Computed values

RPBE run on tetragonal BaSrHf2O6 (#123), sheared by +4.5% between the [110] and [001] axes (remark: doubtful: the result may have an error that comes from the set-up or the analysis) finished: mean electron mass = 0.46 m_e
r2SCAN run on TiVSi4 (F222), at 6 GPa finished: volume = 12.8 Å³/atom
LDA run on Nb5MoN6 (P-6m2), -3% biaxial strain in the (0001) plane finished: lattice constant a = 2.847 Å, lattice constant c = 16.70 Å, density = 9.134 g/cm³, mean distance to the nearest neighbour = 2.144 Å, shortest distance from N to its first shell of neighbours = 2.118 Å, longest distance from N to its first shell of neighbours = 2.177 Å
PBEsol run on tetragonal Sn2HfRuO6 (#123) finished: net moment = 0.10 μB/atom
PET-OMat-S (machine-learned potential) run on t-Te (remark: without LO-TO splitting) finished: top optical phonon = 134 cm-1; vs observed: highest zone-centre phonon 142 cm⁻¹ (crystalline tellurium, Raman scattering)
r2SCAN+D3(BJ) run on NbW3S4Se4 (Pm), -1.5% uniaxial strain along [010] finished: density of states within about 0.4 eV of the Fermi level = 0.237 states/eV per atom, energy relative to the unstrained cell = 2.926 meV/atom, uniaxial stress, positive in tension = -3.186 GPa
PBE run on cubic K2WCl6 (#225) finished: density of states within about 0.2 eV of the Fermi level = 1.080 states/eV per atom
PBEsol run on delta-WN (P-6m2), +1.5% biaxial strain in the (0001) plane finished: volume = 10.3 Å³/atom; vs observed: unstrained WN (P-6m2): volume 10.23 Å³/atom (diffraction)
HSE06@PBE run on BiAl3O6 (Cm) finished: computed smallest direct gap = 2.713 eV
PET-OMat-S (machine-learned potential) run on trigonal Fe3Co4Ni2Si3 (#164) finished: energy of formation = -0.33 eV/atom
PBE+D2 run on MoSeTe (Imm2), Imm2 order with 65% unlike pairs (remark: doubtful: it includes the strain energy of another functional's geometry) finished: energy relative to the C2/m order = -2.656 meV/atom
r2SCAN run on hexagonal TaHfC2 (#174), using the TaNbC2 cell parameters finished: mean distance to the nearest neighbour = 2.185 Å, mean distance from the Hf site to its first shell of neighbours = 2.288 Å
MACE-MPA-0 (machine-learned potential) run on ordered W0.75Mo0.25S2, freestanding sheet, uniaxially strained in-plane by +1%, normal to a shortest lattice vector finished: energy relative to the unstrained cell = 1.249 meV/atom, uniaxial stress, positive in tension = 1.354 N/m
PET-MAD-S 1.6 (machine-learned potential) run on Ti2MoW3Al10 (P4mm) finished: lowest optical phonon at the zone centre (negative if imaginary) = 59.41 cm⁻¹
LDA run on orthorhombic Sr2Pb2O3S (#42) finished: computed smallest direct gap = 0.585 eV
PBE run on tetragonal Cu2FeSnS4 (#121) finished: density of states within about 0.2 eV of the Fermi level = 0.330 states/eV per atom, spin polarisation near the Fermi level = -62.41 %, largest spin moment on one atom = 3.042 μB